Q: What does r²SCAN+U give for FeTaO4 [C2/m]?
A: The formation energy is -2.58 eV per atom.

Q: What does r²SCAN give for Na2HgCd2Te4 [C2/c]?
A: The density is 5.70 g/cm³, the energy above competing phases is 25 meV/atom and the cohesive energy is 2.19 eV/atom.

Q: What does r²SCAN give for Ni3PdAu2 [C2/m]?
A: The volume is 13.9 Å³ per atom.

Task: estimate the r²SCAN result for GaZrSe [P4/nmm].
Answer: calculated band gap 0.00 eV

Task: estimate the the study of adsorption in HSE06 (starting from r²SCAN+rVV10's structures) result for the (011) surface of Pr2ZrS5 [Pnma].
Answer: adsorption energy of CO by HSE06 -0.37 eV

Task: estimate the r²SCAN result for KNb24C12O8 [P-3m1].
Answer: shear modulus 53 GPa and Young's modulus 136 GPa

Task: estimate the the study of adsorption in HSE06 (starting from r²SCAN+rVV10's structures) result for the (010) surface of Sc3RhS6 [C2/c].
Answer: adsorption energy of H by HSE06 1.08 eV

Q: What does r²SCAN give for CuTaF6 [R-3]?
A: The density is 5.32 g/cm³, the energy above competing phases is 55 meV/atom and the cohesive energy is 5.05 eV/atom.

Q: What does PBEsol give for Nb5Tl2Te2 [I4/mmm]?
A: The shear modulus is 21 GPa and the Young's modulus is 56 GPa.

Task: estimate the r²SCAN result for a neutral vacancy on the nitrogen sublattice (V_N) in MgZrN2 [R-3m] (N-rich conditions).
Answer: formation energy 3.73 eV

Task: estimate the r²SCAN+U result for the (01-13) surface of Ca4Fe14O25 [P321] (remark: may be polar).
Answer: surface energy 1.29 J/m²

Task: estimate the r²SCAN result for TiCuBi [P4/nmm] (remark: the magnetic order is undecided).
Answer: magnetic moment 0.00 μB per atom

Task: estimate the an estimate of Ce³⁺'s light (r²SCAN+U ΔSCF and a learned potential's force constants, scaled to measurement) result for BaLuGaO4 [Pnma].
Answer: estimated energy of Ce³⁺'s 5d-4f emission 2.14 eV

Task: estimate the HSE06 result for ZnGeN2 [P3m1].
Answer: formation energy 0.11 eV per atom

Task: estimate the r²SCAN+rVV10 result for the (11-26) surface of RbTl3Cl2F2 [R-3m].
Answer: surface energy 0.28 J/m²

Q: What does r²SCAN give for ordered TiGe0.75Si0.25 [P2_1/m]?
A: The formation energy is -0.66 eV per atom.